First-principles data

crystal	space group	system	functional	remark	result	measured
Ti2WNbC4	C2/m, No. 12	-	MACE-MPA-0 (machine-learned potential)	-	volume 10.5 Å³/atom	-
SnIn2Br2I2 (010)	C2/m, No. 12	10.8 Å film	DFT-HSE06	-	EA 3.81 eV	-
In2RbCsO2 (010)	Cm, No. 8	3.6 Å film	HSE03+SOC	doubtful: the cells may differ in a second way, such as a distortion that only some of them made, so their differences needn't come from the stated change	computed band gap 2.10 eV	-
Ba6S5	C2/m, No. 12	-	DFT-r2SCAN	-	S–neighbour distance averaged over the 6 closest atoms 3.210 Å	-
MoTi2HfN4 (11-20)	P-3m1, No. 164	4.4 Å film	HISS	-	vacuum work function 3.27 eV	-
CsAgS3	C2/c	-	DFT-PBEsol	-	E_f -0.48 eV per atom	-
Zn2In2S5	-	neutral Zn vacancy (site 1 of 2) in a sheet, 36-atom cell	AM05	doubtful	total magnetization of the cell 0.227 μB; maximum local spin moment 0.573 μB	-
Cu2Pt2Co	R-3m, No. 166	-	MACE-MPA-0 (machine-learned potential)	-	softest optical mode frequency at q = 0 (negative if unstable) 52.38 cm^-1	-
GaCu2PtSc4 (10-10)	R-3m, No. 166	6.6 Å film	PET-OMAD-S (machine-learned potential)	-	surface energy γ 1.52 J/m²	-
CuAlSe2 (copper aluminum diselenide)	P4_2/m, No. 84	neutral antisite Al on the Se sublattice (Al_Se), 32-atom cell, from the pure elements	DFT-PBEsol	-	formation energy 2.94 eV	-
Ga2Rh2Ge	P-3m1, No. 164	-	MACE-MPA-0 (machine-learned potential)	-	softest optical mode frequency at q = 0 (negative if unstable) 102.5 cm^-1	-
Bi3Ga3Y10	P-62m, No. 189	neutral missing Y atom (V_Y) (next to 2 Bi, 3 Ga and 10 Y), 32-atom cell	DFT-r2SCAN	-	density of states N(E) averaged over approximately EF ± 0.4 eV 0.751 states/eV per atom	-
fergusonite LaNbO4	C2/c	Sc substituting for La, 12.5% Sc	r2SCAN+D3(BJ)	-	computed largest Eg near the Fermi energy 4.103 eV; computed HOMO-LUMO gap 4.103 eV	undoped LaNbO4 (monoclinic fergusonite, C2/c): band gap 4.35 eV (powder, UV-vis diffuse reflectance)
InCuPdRh	F-43m, No. 216	neutral missing Pd atom (V_Pd), 32-atom cell	DFT-PBEsol	-	density of states N(E) averaged over approximately EF ± 0.4 eV 0.387 states/eV per atom	-
Ag3FrS2	P-3m1, No. 164	neutral missing S atom (V_S), 36-atom cell	DFT-HSE06	-	computed largest Eg near the Fermi energy 2.729 eV; computed HOMO-LUMO gap 2.729 eV	-
V3ScLuO8	Cm, No. 8	-	DFT-HSE06	-	maximum local spin moment 1.806 μB	-
LaCo2SiP	I4mm	-	DFT-PBEsol	-	magnetic moment per atom 0.22 μB per atom	-
LaAg2Al2	P4/nmm	(100) surface, 11.0 Å film	DFT-HSE06	-	computed band gap 0.00 eV	-
AgLi2AsS4 (100)	I-42m, No. 121	5.5 Å film	GAM	-	EA 3.73 eV	-
Zn8PdCa3 (100)	C2/m, No. 12	4.4 Å film	optB88-vdW	-	vacuum work function 2.37 eV	-
CdPb2Se3	P-3m1, No. 164	neutral Cd self-interstitial (Cd_i), 24-atom cell	DSH	-	computed largest Eg near the Fermi energy 0.388 eV; computed HOMO-LUMO gap 0.388 eV	-
Al5InBa5	P-6m2, No. 187	-	DFT-PBEsol	-	density of states N(E) averaged over approximately EF ± 0.4 eV 0.663 states/eV per atom	-
Nb2S	C2/m, No. 12	substitutional Se impurity at the S site (Se_S) (site 1 of 2), 1 in 12	DFT-r2SCAN	-	density of states N(E) averaged over approximately EF ± 0.4 eV 0.541 states/eV per atom	-
GaV3N	Cmcm, No. 63	neutral missing Ga atom (Va_Ga), 30-atom cell	DFT-HSE06	-	density of states N(E) averaged over approximately EF ± 0.4 eV 0.505 states/eV per atom	-
TaZrHf2S8	P2/m, No. 10	neutral antisite Zr on the Hf sublattice (Zr_Hf) (site 1 of 2), 24-atom cell, from the pure elements	r2SCAN+D3(BJ)	-	formation energy 0.06 eV	-
HgCd5S3Se3	Cm, No. 8	-	Stillinger-Weber (force field)	-	volume 26.3 Å³/atom	-
Zr2Ti2CuAg	P4mm	-	DFT-HSE06	-	computed band gap 0.00 eV	-
anti-Th3P4-type Gd4Sb3	-	substitutional Sr impurity at the Gd site (Sr_Gd), 1 in 16	DFT-PBEsol	-	substitution energy 0.33 eV	-
Cd8S5SeTe2	Pmm2	neutral Se-on-Te antisite, 32-atom cell, from the pure elements	DFT-r2SCAN	-	formation energy -0.50 eV	-
Hf4ZrSe8Te2	P3m1	neutral Se vacancy (site 5 of 8), 45-atom cell, from the pure elements	HSE06+D3(BJ)	doubtful: it includes the strain energy of another functional's geometry	formation energy 3.98 eV	-
BaSO4 (barium sulfate)	Pnma, No. 62	(001) facet, 10.7 Å film	MACE-MPA-0 (machine-learned potential)	-	surface energy γ 0.37 J/m²	-
TlLiNa2Cl6	R3, No. 146	substitutional Pb impurity at the Na site (Pb_Na) (site 1 of 2), 1 in 6	DFT-PBEsol	-	total magnetization of the cell 1 μB; maximum local spin moment 0.284 μB	-